Calculated properties

Formula	Symmetry	Functional	Volume per atom [Å^3/atom]	experimental value
IrO(NO3)2	C2/c, monoclinic	r2SCAN+rVV10	11.4	-
iron(II) thiocyanate	C2/m, monoclinic	r2SCAN+rVV10	16.4	volume = 16.92 Å³/atom (10 K, diffraction)
MnNb2N3	P-62m	r2SCAN meta-GGA	10.6	-
YCoHfN3	R3m, rhombohedral	r2SCAN meta-GGA	12.5	-
LaAl4Si3	P-3m1, trigonal	r2SCAN meta-GGA	21.2	-
Ta4Ge	C2, monoclinic	r2SCAN meta-GGA	17.5	-
Mn5SiO12	P-1	r2SCAN+U	9.0	-
Ba2CuZrN3	P4/nmm, tetragonal	r2SCAN+rVV10	19.0	-
BaPdSc2O6	P-31m, trigonal	r2SCAN meta-GGA	15.9	-
FeTa3N6	P-1, triclinic	r2SCAN meta-GGA	12.4	-
Bi2InTe3	P-3m1, trigonal	r2SCAN+rVV10	35.3	-
Cu2CoGeS4	I-42m	HSEsol	18.0	volume = 18.35 Å³/atom (diffraction)
MnTiN	P4/nmm, tetragonal	r2SCAN meta-GGA	11.1	-
Au2Sn2O3	P-1, triclinic	r2SCAN+rVV10	14.7	-
Ti2MoAs5	C2/m, monoclinic	r2SCAN+rVV10	17.5	-
Y3Si	Cmcm, orthorhombic	r2SCAN meta-GGA	28.3	-